Calculated properties

Q: What does DFT-PBEsol give for SnS2 (space group Fd-3m)?
A: The volume per atom is 23.1 Å³/atom.

Q: What does DFT-PBEsol give for InAl2P2As (space group Imm2)?
A: The volume per atom is 22.8 Å³/atom.

Q: What does HSE06+D3 give for AsF3 (space group Ama2)?
A: The volume per atom is 17.1 Å³/atom.

Task: estimate the r2SCAN+SOC result for Pt4Mg3Al (space group I4/mmm).
Answer: volume per atom 15.1 Å³/atom

Experimentally, EuMg5 (P63/mmc) has a volume of 28.07 Å³/atom (diffraction).
Task: estimate the DFT-PBEsol result for EuMg5 (space group F-43m).
Answer: volume per atom 25.6 Å³/atom

Q: What does PET-OMat-S (machine-learned potential) give for MgPbP2 (space group I-42d) (+1.6% uniaxial strain along [001])?
A: The volume per atom is 27.3 Å³/atom.

Q: What does DFT-PBEsol give for Sc2TaVO8 (space group Amm2)?
A: The volume per atom is 13.5 Å³/atom.

Q: What does DFT-PBEsol give for MnFe3Pd3Ni (space group Pmm2) (at 8 GPa)?
A: The volume per atom is 12.3 Å³/atom.

Q: What does MACE-MPA-0 (machine-learned potential) give for RhPdO2 (space group R-3m) (-1.6% uniaxial strain along [0001])?
A: The volume per atom is 12.6 Å³/atom.

Task: estimate the DFT-PBEsol result for CoGaB2O6 (space group R-3) (spins ferromagnetic).
Answer: volume per atom 8.7 Å³/atom

Task: estimate the r2SCAN+D3(BJ) result for C5H4I2OS2 (space group C2/c).
Answer: volume per atom 16.1 Å³/atom

Task: estimate the DFT-PBEsol result for B6NSb5 (space group Pmm2).
Answer: volume per atom 15.8 Å³/atom

Q: What does DFT-r2SCAN give for PdAu (space group R-3m) (+1.5% biaxial strain in the (11-20) plane)?
A: The volume per atom is 16.5 Å³/atom.

Task: estimate the SevenNet-l3i5 (machine-learned potential) result for UPdCu4 (space group F-43m).
Answer: volume per atom 14.6 Å³/atom

Task: estimate the AM05 result for Mg2ZnAl (space group P6_3/mmc).
Answer: volume per atom 19.0 Å³/atom

In experiments on unstrained VPt3 (I4/mmm), the volume is 14.36 Å³/atom (diffraction).
Task: estimate the MACE-MPA-0 (machine-learned potential) result for D022 VPt3 (+0.75% biaxial strain in the (100) plane).
Answer: volume per atom 15.1 Å³/atom

Task: estimate the DFT-r2SCAN result for ordered Cd0.75Mg0.25S0.5Se0.5 (space group Cmmm) (+1% uniaxial strain along [010]).
Answer: volume per atom 21.3 Å³/atom

Task: estimate the DFT-PBEsol result for HoAs2O4I (space group P4/mmm).
Answer: volume per atom 15.0 Å³/atom

Experiment gives CaMoO4 (I41/a) a volume of 12.99 Å³/atom (298 K, diffraction).
Q: What does DFT-HSE06 give for CaMoO4 (space group P4/nbm)?
A: The volume per atom is 13.0 Å³/atom.

Task: estimate the rev-vdW-DF2 result for InHSe (space group P-1).
Answer: volume per atom 25.3 Å³/atom

In the lab, VTe2 (C2/m) at ambient pressure shows a volume of 24.47 Å³/atom (diffraction).
Q: What does rev-vdW-DF2 give for VTe2 (space group R3m) (at 1.5 GPa)?
A: The volume per atom is 24.0 Å³/atom.

Task: estimate the DFT-PBEsol result for Hf4TiMo (space group Amm2) (at 2 GPa).
Answer: volume per atom 19.3 Å³/atom

Q: What does DFT-PBEsol give for SrPdTl (space group P-62m)?
A: The volume per atom is 24.6 Å³/atom.

Task: estimate the DFT-r2SCAN result for ordered AgSr0.5Ca0.5MgSiN3 (space group C2).
Answer: volume per atom 12.8 Å³/atom